Mg(OH)Cl in P21/m by rev-vdW-DF2 → mean atomic volume 14 Å^3/atom
Tl3BSe3 in P21/m, No. 11 by PBE → mean atomic volume 31 Å^3/atom; vs expt.: volume 27.18 Å³/atom (diffraction)
Nb3TeI7 in P3m1, No. 156 by HSE06+D3 → mean atomic volume 30 Å^3/atom
KCuVSe3 in Cmcm by r2SCAN → mean atomic volume 23 Å^3/atom
Zn3Hf4O9F4 in R3, No. 146 by HSE06 → mean atomic volume 12 Å^3/atom
CsFeSnTe3 in Fmmm by r2SCAN+rVV10 → mean atomic volume 37 Å^3/atom
CuNiO(SO4) in C2/c, No. 15 by r2SCAN+U → mean atomic volume 11 Å^3/atom
Lu2Hf5Zr2C in P-3m1, No. 164 by r2SCAN → mean atomic volume 22 Å^3/atom
NaLiBe2N2 in C2221, No. 20 by r2SCAN+rVV10 → mean atomic volume 10 Å^3/atom
Ni2SiP in Pmn21, No. 31 by r2SCAN → mean atomic volume 12 Å^3/atom
Rb2ScF5 in P4/mmm, No. 123 by r2SCAN+rVV10 → mean atomic volume 20 Å^3/atom
α-BeO by PBE → mean atomic volume 7 Å^3/atom; vs expt.: volume 6.90 Å³/atom (diffraction)